Computed values

According to PBE+D3(BJ), ordered W0.75Mo0.25S2 [P-6m2] has a static permittivity of 12.0.
At the PBE level, GeSi2N4 [Pm] (-0.8% biaxial strain in the (001) plane) shows a volume of 11.2 Å³ per atom.
At the rSCAN level, HfTa2TiO8 [Pm] (at 8 GPa) shows a density of states within about 0.4 eV of the Fermi level of 0.352 states/eV per atom, a spin polarisation near the Fermi level of 40.01 % and a largest spin moment on one atom of 0.617 μB.
At the PBEsol level, Ta2Nb2V2C5N [Pm] (-2% biaxial strain parallel to (001)) shows a lattice constant a of 4.934 Å, a lattice constant b of 5.713 Å, a lattice constant c of 5.118 Å, a density of 9.321 g/cm³, a mean distance to the nearest neighbour of 2.066 Å and a shortest distance from Nb to its first shell of neighbours of 2.124 Å.
At the PBEsol level, Hg2Zn2S3Se [P3m1] (remark: without LO-TO splitting) shows a top optical phonon of 326 cm⁻¹.
At the PBE level, PdFe3 [C2/m] (remark: not the ground state) shows an energy of formation of 0.18 eV per atom.
According to PBEsol, ordered Mg0.5Zn0.25Cd0.25O [P-4m2] (-2% strain applied along the [110] axis) has a mean transverse strain of 0.883 %.
At the GW (G0W0@PBE) level, BaAlGeH [P3m1] (-1.5% uniaxial strain along [0001]) shows a theoretical band gap of 0.95 eV.
At the SevenNet-0+D3(BJ) (machine-learned potential) level, CdHg2S3 [P3m1] shows a lowest optical phonon at the zone centre (negative if imaginary) of 17.92 cm⁻¹.
According to LDA, SnGeSe2 [Pmc21] (-1.5% uniaxial strain along [100]) has a theoretical smallest direct gap of 0.692 eV.
At the CHGNet 0.3.0 (machine-learned potential) level, Sr3ZnIrO6 [R-3c] shows a volume of 14.0 Å³ per atom.
According to rev-vdW-DF2, MgTiO3 [P4mm] has a theoretical smallest direct gap of 3.144 eV. In experiments on MgTiO3 (geikielite, R-3), the band gap is 3.7 eV.
At the optB88-vdW level, WSSe [P-6m2] shows a theoretical band gap of 0.71 eV. In the lab, WSSe (P3m1) shows an optical gap of 1.84 eV (film, 1 layer, photoluminescence band centre).
According to r²SCAN+D3(BJ), orthorhombic SiSe2 (+3% biaxial strain parallel to (100), zero out-of-plane strain) has a hole mass (harmonic mean over directions) of 1.375 m_e, an energy relative to the unstrained cell of 9.130 meV/atom and a mean in-plane stress, positive in tension of 1.706 GPa.
At the rev-vdW-DF2 level, NbPtS2Se2 [P3m1] shows a bulk modulus of 44 GPa.
According to HSEsol, w-BN has a theoretical band gap of 6.44 eV. Experimentally, BN (hexagonal, P63/mmc) has a band gap of 5.95 eV (single crystal, direct, estimated from experiment).
At the r2SCAN level, moganite (SiO2) (+2% strain applied along the [001] axis) shows a volume of 12.9 Å³ per atom. When unstrained SiO2 (C2/c) is measured, the volume is 12.67 Å³/atom (298 K, diffraction).
According to LAK, InGaAlSb3 [Cm] (started as Cm (form 2)) (remark: doubtful: it includes the strain energy of another functional's geometry) has an energy of formation of -0.26 eV per atom.
At the PET-OMat-S (machine-learned potential) level, HfZr2MoO8 [Pmm2] (remark: without LO-TO splitting) shows a top optical phonon of 646 cm⁻¹.
According to GW (G0W0@PBE), ordered In0.5Ga0.25Al0.25N [Cm] has a theoretical smallest direct gap of 1.221 eV.
According to PBE, NaCl-type SnS (-1% biaxial strain parallel to (001)) has an energy relative to the unstrained cell of 2.446 meV/atom and a mean in-plane stress, positive in tension of -1.524 GPa.
At the PBE level, ZnSiO3 [R32] (-1% biaxial strain parallel to (0001)) (remark: doubtful) shows a hole mass (harmonic mean over directions) of 1.311 m_e.
At the r2SCAN level, Ag2CdVF8 [I-4] shows a net moment of 0.08 μB per atom.
According to PBEsol, CdSn2SSe2 [P3m1] has a bulk modulus of 63 GPa.
According to PBE, ordered Sn0.1Ge0.9 [R3m] (remark: doubtful) has a density of states within about 0.2 eV of the Fermi level of 0.054 states/eV per atom.
According to vdW-DF2, InSc3O6 [Cm] has a volume of 13.3 Å³ per atom.
At the GFN1-xTB (tight binding) level, SnSi13 [R3] shows an elastic constant C13 of 48.43 GPa, an elastic constant C33 of 159.1 GPa, an elastic constant C44 of 39.72 GPa, a Poisson's ratio (Hill average) of 0.278, a Vickers hardness (empirical estimate) of 6.698 GPa and a longitudinal speed of sound in a polycrystal of 7.517 km/s.
According to PBEsol, rocksalt LaS [Fm-3m] has a density of 5.809 g/cm³, a mean distance to the nearest neighbour of 2.902 Å, a lattice constant a of 5.804 Å and a mean distance from the La site to its 6 nearest neighbours of 2.902 Å. Experimentally, it has a density of 5.75 g/cm³ (cubic) and a = 5.854 Å.
At the PBEsol level, a freestanding sheet of BiNbS2Se2 (biaxial in-plane strain ε = +3%) shows a mean distance to the nearest neighbour of 2.526 Å, a height between the outermost atoms of 3.053 Å, a shortest distance from Se to its first shell of neighbours of 2.710 Å and a longest distance from Se to its first shell of neighbours of 2.867 Å.
According to PET-OMat-S (machine-learned potential), PbFe2SnO6 [R3] (-1.6% strain applied along the [0001] axis) has a volume of 12.4 Å³ per atom.
According to r2SCAN, NiFe [P4/nmm] (-1% biaxial strain in the (110) plane) has a net moment of 1.70 μB per atom. As measured, unstrained Fe0.5Ni0.5 (alloy, Fm-3m) has a saturation moment per atom of 1.65 μB (magnetisation).
According to r²SCAN+rVV10, 4H-ZnS [P63mc] (remark: doubtful: it includes the strain energy of another functional's geometry) has an energy of formation of -1.01 eV per atom. In the lab, ZnS (sphalerite, F-43m) shows a formation enthalpy of -205.98 kJ/mol, or -1.0674 eV/atom (298.15 K).